Crystal	Symmetry	Method	Remark	E$_{form}$ [eV/atom]	experimental value
monoclinic BHf$_{2}$N$_{4}$Zr$_{3}$	#12	SCAN+rVV10	doubtful: it includes the strain energy of another functional's geometry	-1.81	-
monoclinic Ca$_{6}$GeSi$_{3}$Sr$_{2}$	#6	hybrid DFT (HSE06)	-	-0.51	-
CoRh2SeS3	R-3m	hybrid DFT (HSE06)	doubtful: it includes the strain energy of another functional's geometry	-0.43	-
tetragonal AgAl$_{3}$Y$_{4}$	#123	OFR2	doubtful: it includes the strain energy of another functional's geometry	-0.41	-
rhombohedral Bi$_{4}$Ir$_{4}$STe$_{3}$	#146	DFT (r2SCAN)	-	-0.27	-
monoclinic Cu$_{2}$Hf$_{2}$In$_{2}$S$_{5}$Se	#6	DFT (r2SCAN)	-	-1.07	-
monoclinic Hg$_{3}$MgSTe$_{3}$	#6	DFT (r2SCAN)	doubtful: it includes the strain energy of another functional's geometry	-0.44	-
triclinic O$_{12}$SiTi$_{5}$	#1	DFT-PBEsol	doubtful	-3.01	-
Ti2CrSi2	P4/mbm	DFT-PBEsol	-	-0.68	-
monoclinic BaO$_{3}$Ti	#12	SevenNet-0 (machine-learned potential)	-	-3.09	BaO3Ti (P4mm): formation enthalpy -1660 kJ/mol (298 K, Barin's thermochemical tables)
TiCuAl	P-6m2	hybrid DFT (HSE06)	doubtful: it includes the strain energy of another functional's geometry	-0.29	-
Cs2HfCl4Br2	C2/m	PET-MAD-S 1.6 (machine-learned potential)	-	-2.24	-
monoclinic O$_{4}$TiZr	#8	SevenNet-l3i5 (machine-learned potential)	-	-3.15	O4TiZr (alloy, Pbcn): formation enthalpy -2024 kJ/mol (298 K, oxide-melt solution calorimetry)
monoclinic Pb$_{4}$S$_{3}$Se$_{2}$Sn$_{4}$Te$_{3}$	#6	PET-OMat-S (machine-learned potential)	-	-0.41	-
D019 GeMn$_{3}$	-	DFT-PBEsol	-	-0.09	-
rhombohedral Ga$_{4}$PdRh$_{2}$Y	#166	PET-MAD-S 1.6 (machine-learned potential)	-	-0.72	-
tetragonal AgMgRbTe$_{2}$	#119	SevenNet-0 (machine-learned potential)	-	-0.79	-
orthorhombic Cd$_{2}$OS	#59	MACE-MPA-0 (machine-learned potential)	-	-0.81	-
Eu2CoRu3Si4	C222	SevenNet-l3i5 (machine-learned potential)	-	-0.73	-
MgHfNi	P-62m	DFT (r2SCAN)	-	-0.16	-
orthorhombic HfMo$_{2}$N$_{2}$Ti	#74	r2SCAN+D3(BJ)-ATM	-	-1.24	-
tetragonal Ag$_{3}$Te$_{2}$	#113	r2SCAN+SOC	doubtful: it includes the strain energy of another functional's geometry	-0.07	-
triclinic Ag$_{2}$Au$_{8}$Cr	#2	hybrid DFT (HSE06)	not the ground state; doubtful: it includes the strain energy of another functional's geometry	-0.06	-
monoclinic Ni$_{6}$PdPt$_{3}$	#6	MACE-MPA-0 (machine-learned potential)	-	-0.03	-
orthorhombic InN$_{4}$ScY$_{2}$	#25	vdW-DF3-opt2	doubtful: it includes the strain energy of another functional's geometry	-1.44	-
hexagonal C$_{3}$GaNb$_{2}$Ti$_{2}$	#194	r2SCAN+SOC	-	-0.83	-
rhombohedral Ir$_{2}$PdY$_{4}$	#166	rVV10	doubtful: it includes the strain energy of another functional's geometry	-0.85	-
orthorhombic AsGa$_{6}$In$_{2}$PSb$_{6}$	#44	hybrid DFT (HSE06)	-	-0.27	-
monoclinic Ba$_{2}$CaSe$_{4}$Sr	#10	DFT (r2SCAN)	-	-2.34	-
tetragonal Hf$_{5}$N$_{8}$Sc$_{2}$Zr	#139	rev-vdW-DF2	doubtful: it includes the strain energy of another functional's geometry	-2.05	-
Hf2As	P-62m	hybrid DFT (HSE06)	doubtful: it includes the strain energy of another functional's geometry	-0.84	-
tetragonal MoPtRh	#107	hybrid DFT (HSE06)	doubtful: it includes the strain energy of another functional's geometry	-0.30	-